Calculated properties

[HSE] ZnInAlSeTe3 in P1: lowest optical phonon at the zone centre (negative if imaginary) = 60.31 cm⁻¹
[PET-MAD-S 1.6 (machine-learned potential)] MgGa2SnAs4 in I-42m: shear modulus (Hill average) = 29.76 GPa, Young's modulus (Hill average) = 75.97 GPa, elastic constant C11 = 80.96 GPa, elastic constant C12 = 43.30 GPa, elastic constant C13 = 43.67 GPa, elastic constant C33 = 86.37 GPa
[r²SCAN+D3(BJ)] ordered Rb0.5K0.5AsF4 in C2 (remark: doubtful: it includes the strain energy of another functional's geometry): energy of formation = -2.58 eV per atom
[r²SCAN] CoSrF6 in R-3m: lattice constant a = 7.131 Å, lattice constant c = 6.866 Å, density = 4.293 g/cm³, mean distance to the nearest neighbour = 1.946 Å, shortest distance from F to its first shell of neighbours = 1.846 Å, longest distance from F to its first shell of neighbours = 1.846 Å
[r²SCAN] MnSi2 in P6222: density of states within about 0.2 eV of the Fermi level = 0.273 states/eV per atom, spin polarisation near the Fermi level = 99.92 %, largest spin moment on one atom = 1.195 μB
[GGA-PBEsol] Sn2Ag in Fm-3m, (111)-plane biaxial strain: -1.6%: volume = 24.9 Å³ per atom
[HSE] PtRu3Sc2 in R-3m: lowest optical phonon at the zone centre (negative if imaginary) = 82.09 cm⁻¹
[PET-OMat-S (machine-learned potential)] Li2RbAs in R3m: energy of formation = -0.57 eV per atom
[GGA-PBEsol] PbCaNa2Cl6 in R3: volume = 27.0 Å³ per atom
[r²SCAN] VSi in P213 (remark: without LO-TO splitting): top optical phonon = 474 cm⁻¹
[SevenNet-0 (machine-learned potential)] GaMnSi in I4/mmm, (001)-plane biaxial strain: +1%: energy relative to the unstrained cell = 1.417 meV/atom, mean in-plane stress, positive in tension = 1.666 GPa
[r²SCAN] AlGa2PSb2 in P3m1: energy of formation = -0.26 eV per atom
[GGA-PBEsol] WCdCa2O6 in R3: bulk modulus = 118 GPa
[SG4] ordered Hf0.25Zr0.75C in I4/mmm: energy of formation = -0.95 eV per atom
[rMS-RPBEl] alpha-Sr2VO4 in I4/mmm: density of states within about 0.2 eV of the Fermi level = 0.311 states/eV per atom, spin polarisation near the Fermi level = 97.94 %, largest spin moment on one atom = 1.010 μB
[PBEsol+D3] zinc blende mercury selenide in F-43m, (110)-plane biaxial strain: -1% (remark: without LO-TO splitting): top optical phonon = 142 cm⁻¹ [lab value: unstrained HgSe (F-43m): highest zone-centre phonon = 132 cm⁻¹ (far-infrared reflectivity)]
[DFT-LDA] Zr4Ta2C3 in P3m1: density of states within about 0.2 eV of the Fermi level = 0.979 states/eV per atom
[PET-OMat-S (machine-learned potential)] Ta3W2V in P4/mmm: bulk modulus = 213 GPa
[r²SCAN] Hf4SnPN2 in P-6m2: resistivity from phonons at 300 K (in the basal plane) = 16.30 μΩ cm, resistivity from phonons at 300 K (along c) = 50.28 μΩ cm, electron-phonon coupling constant λ = 0.382, electrons' mean free path at 300 K = 8.232 nm
[HSE] Hg2Sn4Se5Te in P3m1: calculated band gap = 0.00 eV
[HSE] ordered HgSe0.75Te0.25 in R3m, (11-20) plane strained biaxially by +2.4%, remaining dimensions unchanged: calculated band gap = 0.00 eV
[HSE] BeCaBaN2 in Cmcm: mean distance from Ca to its 5 nearest neighbours = 2.660 Å
[GGA-PBEsol] ordered KMg0.5Zn0.5AuSe2 in C222 (remark: doubtful: the cell and its end members may not have kept one structure): energy of mixing from KMgAuSe2 and KZnAuSe2 in the P2/c structure = 4.094 meV/atom
[r²SCAN+rVV10] beta-lead(II) oxide: longest distance from O to its first shell of neighbours = 2.464 Å